First-principles data

With PBEsol, we obtain for ordered Sc0.75In0.25N (I4/mmm) a mass per unit volume of 5.489 g/cc, a mean NN distance of 2.230 angstrom, a unit cell dimension a of 4.516 angstrom, a unit cell dimension c of 9.069 angstrom and an avg. NN distance at the In site (6 neighbors) of 2.290 angstrom.
Calculations on CsCl-type MoTa with PBEsol yield a mass per unit volume of 14.07 g/cc, a mean NN distance of 2.769 angstrom, a unit cell dimension a of 3.197 angstrom and an avg. NN distance at the Ta site (8 neighbors) of 2.769 angstrom.
With PBEsol, we obtain for LiI (Fm-3m) (-2% uniaxial strain along [001]) a mass per unit volume of 4.374 g/cc, a mean NN distance of 2.891 angstrom, a distance from iodine to the closest atom in its first coordination shell of 2.891 angstrom, a largest I–ligand distance in the first coordination shell of 2.964 angstrom and an average transverse strain of 0.480 %. Measurements on unstrained LiI (Fm-3m) find a density of 4.08 g/cm³ (theoretical density).
Calculations on α-calcium (-1.5% biaxial strain in the (001) plane) with PBEsol yield a mass per unit volume of 1.659 g/cc, a mean NN distance of 3.799 angstrom, a distance from calcium to the closest atom in its first coordination shell of 3.799 angstrom, a largest Ca–ligand distance in the first coordination shell of 3.866 angstrom and a lattice strain perpendicular to the (001) planes of 1.905 %. When unstrained Ca (Fm-3m) is measured, the density is 1.54 g/cm³ (given as relative density).
With PBEsol, we obtain for L12 Rh3Ti a mass per unit volume of 10.80 g/cc, a mean NN distance of 2.686 angstrom, a unit cell dimension a of 3.799 angstrom and an avg. NN distance at the Rh site (12 neighbors) of 2.686 angstrom. Experiment gives it a density of 10.51 g/cm³ and a = 3.815 Å (77.5 to 80 at% Rh, annealed 600 to 1630 C).
Calculations on SnCuAg (F-43m) with PBEsol yield a mass per unit volume of 8.594 g/cc, a mean NN distance of 2.631 angstrom, a unit cell dimension a of 6.075 angstrom and an avg. NN distance at the Sn site (4 neighbors) of 2.631 angstrom.
Calculations on zinc-blende GaAs (F-43m) (+2.4% uniaxial strain along [110]) with PBEsol yield a mass per unit volume of 5.153 g/cc, a mean NN distance of 2.465 angstrom, a distance from arsenic to the closest atom in its first coordination shell of 2.465 angstrom, a largest As–ligand distance in the first coordination shell of 2.484 angstrom and an average transverse strain of -0.585 %. Experiment gives unstrained GaAs (cubic, F-43m) a density of 5.3 g/cm³ (single crystal).
Calculations on ordered Cd0.5Mg0.5S (R3m) with PBEsol yield a mass per unit volume of 3.545 g/cc, a mean NN distance of 2.461 angstrom, a unit cell dimension a of 4.059 angstrom, a unit cell dimension c of 19.79 angstrom and an avg. NN distance at the Mg site (4 neighbors) of 2.452 angstrom.
With PBEsol, we obtain for B32 GaLi a mass per unit volume of 4.374 g/cc, a mean NN distance of 2.664 angstrom, a unit cell dimension a of 6.152 angstrom and an avg. distance from Ga to its 8 NNs of 2.664 angstrom. In experiments on GaLi (Fd-3m), a = 6.208 Å (NaTl type (B32)).
Calculations on B2 RuTi (-0.5% biaxial strain in the (001) plane) with PBEsol yield a mass per unit volume of 8.811 g/cc, a mean NN distance of 2.632 angstrom, a distance from titanium to the closest atom in its first coordination shell of 2.632 angstrom, a largest Ti–ligand distance in the first coordination shell of 2.632 angstrom and a lattice strain perpendicular to the (001) planes of 0.327 %.
With PBEsol, we obtain for NbTiN2 (P-6m2) a mass per unit volume of 6.941 g/cc, a mean NN distance of 2.164 angstrom, a unit cell dimension a of 2.906 angstrom, a unit cell dimension c of 5.520 angstrom and an avg. NN distance at the Ti site (6 neighbors) of 2.156 angstrom.
With PBEsol, we obtain for inverse perovskite InSc3C a mass per unit volume of 4.761 g/cc, a mean NN distance of 2.438 angstrom, a unit cell dimension a of 4.502 angstrom and an avg. NN distance at the Sc site (2 neighbors) of 2.251 angstrom. In the lab, it shows a = 4.54 Å (powder).